* InNZr$_{2}$ MAX phase, under biaxial strain of +0.8% in the (0001) plane: PBEsol computed energy band gap 0.00 eV
* AlCuMg$_{2}$Se$_{4}$ [I-4], at 6 GPa: GLLB-SC computed energy band gap 3.96 eV
* LaZrN2 [R-3m], +0.75% biaxial strain in the (0001) plane: WC computed energy band gap 0.00 eV
* Ba$_{2}$GeTe$_{3}$ [P-3m1]: PBEsol computed energy band gap 1.19 eV
* AuBi$_{2}$CuO$_{2}$S$_{2}$ [P-4m2]: WC computed energy band gap 0.18 eV
* Cu$_{3}$Hf$_{2}$Ni$_{3}$ [R32]: LDA (VWN) computed energy band gap 0.00 eV
* D8m pentatungsten trisilicide, under biaxial strain of +1.6% in the (110) plane, other dimensions fixed: PBEsol computed energy band gap 0.00 eV; vs expt.: unstrained W5Si3 (I4/mcm): band gap = 0 eV (a metal, no gap)
* Ac$_{2}$AlCrO$_{6}$ [P4/mmm]: r2SCAN (remark: not the ground state) computed energy band gap 1.85 eV
* AlIn2N2P [P3m1], +1.12% shear strain between [11-20] and [1-100]: HSE06 computed energy band gap 0.00 eV
* BiMgZr [P4/nmm]: HSE06 computed energy band gap 0.00 eV
* BaSCl [C2/m]: PBEsol computed energy band gap 2.24 eV
* Hf3TiSe8 [R-3m]: HSE06+D3(BJ) computed energy band gap 0.70 eV
* HfSe$_{6}$TiZr [Cm]: mBEEF computed energy band gap 0.35 eV
* Y2Se3 [P-3m1]: HSE06 computed energy band gap 1.83 eV
* AuCl$_{3}$ (gold(III) chloride) [P2$_{1}$/c], under biaxial strain of +1.5% in the (001) plane: GW (G₀W₀@r2SCAN) computed energy band gap 3.19 eV
* NbPt$_{3}$ [Pmmn], under biaxial strain of +1% in the (001) plane: vdW-DF2 computed energy band gap 0.00 eV